First-principles data

According to rev-vdW-DF2, Ni3Sn4 in C2/m has a bulk modulus of 103 GPa. At the HSEsol level, sphalerite zinc telluride shows a computed band gap of 2.22 eV. In experiments on ZnTe (F-43m), the band gap is 2.26 eV (298 K). According to r2SCAN+rVV10 with independent particles and HSE06's gap, where absorption reaches 1 per μm, titanium trisulphide (TiS3) in P21/m (r2SCAN+rVV10 optimized structure) has a computed optical gap of 1.63 eV. In the lab, it shows a band gap of 1.0 eV. According to AM05, Ru2VGe in Fm-3m (remark: in its own antiferromagnetic order) has a net magnetic moment of 0.00 μB/atom. According to DFT (r2SCAN), iron dibromide (FeBr2) in P-3m1 has a volume of 26.5 Å³/atom. Experiment gives it a volume of 25.63 Å³/atom (293 K, diffraction). According to HISS, chalcopyrite CGSe in I-42d (at the r²SCAN equilibrium geometry) has a computed band gap of 1.82 eV. In the lab, CuGaSe2 (I-42d) shows a band gap of 1.7 eV (chalcopyrite). At the PBEsol-1/2 level, SrMgSnSe4 in Fdd2 (r2SCAN+rVV10 optimized structure) shows a computed least direct gap of 2.75 eV. According to OFR2, ZnAs in Pbca has a lattice constant a of 5.640 Å, a lattice constant b of 7.180 Å and a lattice constant c of 7.507 Å. In the lab, it shows a = 5.677, b = 7.28, c = 7.559 Å (X-ray diffraction, on the paper's own axes). At the PBE+D3 level, A15 Nb3Pb shows a lattice constant a of 5.304 Å. Measurements on Nb3Pb (Pm-3n) find a = 5.333 Å (diffraction). At the DFT (r2SCAN) level, LaOs2 in P63/mmc shows a cohesive energy of 6.78 eV per atom. At the r2SCAN+D3 level, Li2EuGeS4 in I-42m shows a formation energy of -1.45 eV/atom. At the optB88-vdW level, barium manganese arsenide (BaMn2As2) in I4/mmm (remark: in its own antiferromagnetic order) shows a net magnetic moment of 0.00 μB/atom. At the DFT (LDA) level, alpha-beryllium dihydride in Ibam shows a lattice constant a of 3.914 Å, a lattice constant b of 8.634 Å and a lattice constant c of 7.433 Å. In experiments on it, a = 4.16, b = 9.082, c = 7.707 Å (diffraction, on the paper's own axes). At the HISS level, chalcopyrite silver aluminium diselenide in I-42d (at the r²SCAN equilibrium geometry) shows a computed band gap of 2.79 eV. In the lab, it shows a band gap of 2.55 eV. According to B3LYP, CsCl-type caesium bromide has a volume of 44.2 Å³/atom. According to DFT-PBEsol, LiI in Fm-3m has an elastic constant C33 of 42.3 GPa, an elastic constant C44 of 15.0 GPa and an elastic constant C66 of 15.0 GPa. Measurements on LiI (Fm-3m) find a C44 of 13.5 GPa (rock salt, single crystal). At the hybrid DFT (HSE06) level, orthorhombic PdSe2 in Pbca shows a volume of 25.0 Å³/atom. Measurements on it find a volume of 21.20 Å³/atom (diffraction). At the DFT-PBE level, perovskite YTiO3 in Pnma shows a volume of 11.7 Å³/atom. Measurements on YTiO3 (Pnma) find a volume of 11.55 Å³/atom (293 K, diffraction). At the vdW-DF2 level, layered LiVO2 in R-3m shows a formation energy of -2.55 eV/atom. According to r2SCAN+rVV10, corrected for spin-orbit coupling, copper zinc tin selenide (Cu2ZnSnSe4) in I-42m has a formation energy of -0.46 eV/atom. Experimentally, Cu2ZnSnSe4 (I-4) has a formation enthalpy of -391.91 kJ/mol (298 K, calorimetry from elements). At the hybrid DFT (HSE06) level, B2 YMg shows a volume of 27.8 Å³/atom. Experiment gives YMg (Pm-3m) a volume of 27.20 Å³/atom (diffraction). At the vdW-DF2 level, LuMnO3 in P63cm shows a volume of 12.8 Å³/atom. Experimentally, it has a volume of 11.96 Å³/atom (293 K, diffraction). At the r2SCAN0 level, europium iron garnet (EuIG) shows a computed least direct gap of 4.44 eV. According to r2SCAN0, tetragonal platinous sulfide has a computed least direct gap of 2.80 eV. Experiment gives it an optical gap of 1.4 eV (at an unstated temperature, by diffuse reflectance).